When CoAs (Cmcm) is measured, the volume is 13.43 Å³/atom (diffraction). At the r²SCAN level, NiAs-type cobalt arsenide shows a volume of 14 Å³/atom. At the r2SCAN+rVV10 level, monoclinic NaMg2InTe4 (Pc) shows a net magnetization of 0.0 μB/atom. When NaHS (rhombohedral, R-3m) is measured, the density is 1.79 g/cm³. At the GGA-PBE level, monoclinic NaHS (sodium hydrosulfide) (P21/m) shows a density of 1.76 g cm⁻³, an energy above the lowest-energy combination of other phases of 21 meV/atom and a crystal binding energy relative to isolated atoms of 2.82 eV atom⁻¹. At the r²SCAN level, orthorhombic Nb3MoBe2B2 (Pmm2) shows a ΔE_f of -0.5 eV atom⁻¹. At the HSE level, Li2ZrI6 (P-31m) shows a calculated minimum vertical gap between the valence and conduction bands of 2.37 eV. According to r2SCAN+rVV10, orthorhombic CaHg2Sb (Cmcm) has a calculated band-gap energy of 0.0 eV. According to HSE06 with spin-orbit coupling, Bi2MgTe4 (R-3m) has an offset of the lowest direct bandgap above the fundamental bandgap (HSE06 hybrid functional with spin–orbit interaction) of 0.00 eV and a SOC-induced band gap narrowing (HSE06) of 1.06 eV. According to GGA-PBE, tetragonal TbCuAs2 (P4/nmm) has a density of 8.13 g cm⁻³, an energy above the lowest-energy combination of other phases of -43 meV/atom and a DOS at the Fermi level of 0.25 per eV per atom. According to r2SCAN+U, LiCoBO3 (P-1) has a ΔE_f of -2.2 eV atom⁻¹. According to HSEsol, defect chalcopyrite CdAl2Te4 (I-4) has a calculated band-gap energy of 2.5 eV. According to GGA-PBE, cubic NaScIn2F6 (Fm-3m) has a density of 4.10 g cm⁻³, an energy above the lowest-energy combination of other phases of 26 meV/atom and a crystal binding energy relative to isolated atoms of 4.47 eV atom⁻¹. At the r2SCANh level, rhombohedral In2AlIrS6 (R3) shows a volume of 19 Å³/atom.